r²SCAN run on MnCoSi [P4/nmm, No. 129] finished: mass per unit volume = 6.18 g/cm³, decomposition energy ΔEd (compound minus competing phases) = 86 meV per atom, E_coh = 4.58 eV per atom, DOS at the Fermi level = 0.24 per eV per atom
r²SCAN run on KGeBr₃ [P2₁/m, No. 11] finished: ΔHf = -1.17 eV per atom
r²SCAN run on Zr₂CuHg [Fm3̄m, No. 225] finished: highest magnetic moment on any atom = 0.32 μ_B, magnetisation μ0M = 0.16 T, magnitude of the spin polarisation P at the Fermi energy = 66 %, energetic preference for ferromagnetism over the lowest-lying alternative ordering = 5 meV per magnetic atom
r²SCAN run on CuInMo₂O₈ [C2/m, No. 12] finished: calculated smallest valence-to-conduction band separation at the same k-point = 1.62 eV
r²SCAN run on PaNiOs(110) slab [Imma, No. 74], spin polarisation off finished: E_vac − EF = 3.58 eV
r2SCAN+U run on Li₃MnO₄ [Pmn2₁, No. 31] finished: transport spin polarization for the optimal current direction = 0.0 %, maximum altermagnetic spin splitting = 0.00 eV, avg. altermagnetic splitting ΔE_avg = 0.000 eV, energy gain of the most stable altermagnetic configuration over the lowest non-altermagnetic one = -1.3 meV per magnetic atom
HSE run on RbNa₂ScF₆ [P6₃, No. 173] finished: calculated smallest valence-to-conduction band separation at the same k-point = 8.82 eV
GGA-PBE run on Li₆Al [R3̄m, No. 166] finished: mass per unit volume = 0.90 g/cm³, decomposition energy ΔEd (compound minus competing phases) = 15 meV per atom, E_coh = 1.93 eV per atom, DOS at the Fermi level = 0.46 per eV per atom
r2SCAN+rVV10 run on Ba2InSbSe5 [Cmc21] finished: calculated band-gap energy = 1.12 eV [measured: band gap = 1.92 eV (powder)]
r2SCAN+U run on SrAcCrO4 [I4mm] finished: ΔHf = -3.16 eV per atom
the Hubbard-I limit (on PBEsol, with multiplets scaled to measurement) run on SmHg₂Ga₂ [I4/mmm, No. 139] finished: valence state of the f-block ion (Hubbard-I limit) = 3, Hubbard-I excitation energy for fⁿ → fⁿ⁺¹ + valence-band hole = 0.5 eV
r²SCAN run on TiVZnGa [F4̄3m, No. 216] finished: ΔHf = -0.20 eV per atom